With DFT (PBEsol), we obtain for a (100)-oriented surface of copper(I) aluminate in Pna21 (10.4 Å thick film) an ionization energy of 5.27 eV.
With PET-MAD-S 1.6 (machine-learned potential), we obtain for Zn2SeS in P-4m2 a highest zone-center phonon frequency of the computed cell of 295.5 cm^-1 and a mixing energy relative to ZnS and ZnSe in the F-43m structure of 10.92 meV/atom.
With HSEsol, we obtain for a (100)-oriented surface of zirconium titanate in I-4m2 (3.9 Å thick film) a theoretical band-gap energy of 5.28 eV. Experimentally, bulk ZrTiO4 (alloy, Pbcn) has a band gap of 3.65 eV (diffuse reflectance at room temperature).
Calculations on PbSnZr2Ba4O12 in I4/mmm with r2SCAN meta-GGA yield an electron band mass of 0.30 m_e.
Calculations on GaAl5In2O12 in P1 with DFT (PBE) yield a mass per unit volume of 4.687 g cm⁻³, an avg. NN distance rNN of 1.836 Å, a cell parameter a of 6.186 Å, a cell parameter along the b axis of 6.444 Å, a cell length c of 6.639 Å and a mean nearest-neighbour (NN) distance of gallium for a coordination number of 4 of 2.015 Å.
Calculations on Re3Te2Se2Br in P-1 with DFT (PBE) yield a theoretical Eg (direct) of 0.892 eV.
Calculations on the (001) surface of CuAuSn in I4/mmm (13.0 Å film) with DFT (PBE) yield an avg. NN distance rNN of 2.745 Å, a height difference between the highest and lowest nuclei in the film of 10.58 Å and a minimum atomic pair distance r_min of 2.674 Å.
Calculations on an O dopant on a N site (next to 2 Nb and 4 Ta) in NbTaN2 in Pmm2 (25% O substitution) with DFT (PBEsol) yield a cell parameter a of 2.896 Å, a cell parameter along the b axis of 2.923 Å, a cell length c of 5.064 Å, an average distance from the dopant site to its 6 nearest neighbors of 2.239 Å and a per-atom volume change ΔV/V0 of 0.721 %.
Calculations on a (11-20)-oriented surface of Ga3P2Sb in P3m1 (7.9 Å thick film) with DFT (PBE) yield a CBM depth below vacuum of 4.06 eV.
Calculations on α-germanium monoselenide in Pnma with DFT-LDA yield an atomic volume of 21.3 Å³ per atom. Measurements on GeSe (Pnma) find a volume of 22.91 Å³/atom (diffraction).
Calculations on HfZrAl in Ima2 with MACE-MPA-0 (machine-learned potential) yield a compression modulus of 107 GPa.
Calculations on a neutral S vacancy (site 3 of 4) in Mg8S4Se3Te in P3m1 (48-atom supercell, referenced to the pure elements) with PET-MAD-S 1.6 (machine-learned potential) yield a defect formation enthalpy ΔHf of 5.02 eV.
Calculations on a freestanding sheet of BiSnSbTe4 in R3m (2 monolayers) with rev-vdW-DF2 (remark: doubtful) yield a CBM depth below vacuum of 4.59 eV.
Calculations on a neutral In-on-As antisite (next to 3 Al and 1 In) in In3GaAlAs5 in Cm (30-atom cell) with DFT (PBEsol) (remark: doubtful) yield a total magnetic moment per cell of 0.223 μ_B and a largest local magnetic moment (spin contribution) of 0.040 μ_B.
With DFT-LDA, we obtain for vanadium disulfide in P-3m1 a mean density of states in a window of roughly ±0.2 eV centred on EF of 0.649 states/eV per atom and a Fermi velocity averaged over the Fermi surface of 3.613 10⁵ m/s.
Calculations on GaAlIn3ScY2N8 in Cm with DFT (PBE) yield a formation enthalpy of -0.81 eV atom⁻¹.
Calculations on a freestanding sheet of GaIn3Se4 in Pm (2 monolayers) with r2SCAN+D3(BJ) (remark: doubtful) yield an ionization energy of 5.98 eV.
With MACE-MPA-0 (machine-learned potential), we obtain for a neutral O vacancy in anatase HfO2 in I41/amd (30-atom cell, Hf-rich) a defect formation enthalpy ΔHf of 0.30 eV.
With r2SCAN meta-GGA, we obtain for the (0001) surface of hexagonal Gd2O3 in P-3m1 (11.5 Å film) (remark: doubtful: it includes the strain energy of another functional's geometry) a γ_surf of 0.82 J/m^2.
With DFT-LDA, we obtain for a (111)-oriented surface of cuprite (dicopper oxide) (9.8 Å thick film) a CBM depth below vacuum of 4.72 eV. In the lab, Cu2O (cuprite, Pn-3m) shows an electron affinity of 3.2 eV.
With DFT (PBE), we obtain for the (11-20) surface of CoAuIn4 in R-3m (4.5 Å film) a mean density of states in a window of roughly ±0.2 eV centred on EF of 0.709 states/eV per atom.
Calculations on a P dopant on a S site (site 3 of 3) in MoWS3Se in P3m1 (16.7% P substitution) with PBE+D3(BJ) yield a cell parameter a of 3.189 Å, a cell length c of 12.12 Å, an average distance from the dopant site to its 3 nearest neighbors of 2.419 Å and a per-atom volume change ΔV/V0 of -0.649 %.
Calculations on a neutral Mo vacancy (6-fold site) in Hf2Mo2C3 in R3m (28-atom cell) with r2SCAN meta-GGA yield an average outward movement of the atoms coordinating the defect site of 0.059 Å and a maximum host-atom displacement of 0.092 Å.
Calculations on a sheet of orthorhombic SiP in Cmc21 (2 layers) with LAK yield an ionization energy of 5.86 eV.
With DFT (PBE), we obtain for a (100)-oriented surface of Al5Cu in Cmmm (7.9 Å thick film) a theoretical band-gap energy of 0.00 eV.
Calculations on AlB3SbAs3 in R3m with HSE06 hybrid DFT yield a theoretical band-gap energy of 0.72 eV.
With PET-OMat-S (machine-learned potential), we obtain for Sb substituting for Sn in SnGe9Si2 in P3m1 (1 in 4) an energy of substitution of 0.20 eV.
With rev-vdW-DF2, we obtain for a Sb dopant on a Te site (next to 3 W) in WSnTe4 in P-6m2 (25% Sb substitution) a cell parameter a of 3.477 Å, a cell length c of 15.23 Å, an average distance from the dopant site to its 3 nearest neighbors of 2.793 Å and a per-atom volume change ΔV/V0 of -5.400 %.
Calculations on 4H-zinc(II) selenide in P63mc with r2SCAN meta-GGA yield a cell parameter a of 4.002 Å, a cell length c of 13.11 Å, a mass per unit volume of 5.271 g cm⁻³, an avg. NN distance rNN of 2.452 Å and a minimum atomic pair distance r_min of 2.451 Å. Measurements on ZnSe (stilleite, cubic, F-43m) find a density of 5.263 g/cm³ (298 K, X-ray cell volume).
With DFT (PBE), we obtain for Sn substituting for Na in NaH in Fm-3m (1 in 16) a total magnetic moment per cell of 1 μ_B and a largest local magnetic moment (spin contribution) of 0.294 μ_B.
With GFN1-xTB (tight binding), we obtain for Ge3Si3C2 in P3m1 a mean density of states in a window of roughly ±0.4 eV centred on EF of 0.197 states/eV per atom.
Calculations on Hg3Ca3AsP2 in P-62m with DFT (PBE) yield a mass per unit volume of 6.650 g cm⁻³, an avg. NN distance rNN of 2.957 Å, a cell parameter a of 7.666 Å, a cell length c of 4.214 Å, a mean nearest-neighbour (NN) distance of phosphorus for a coordination number of 9 of 3.046 Å and a mean nearest-neighbour (NN) distance of arsenic for a coordination number of 9 of 2.984 Å.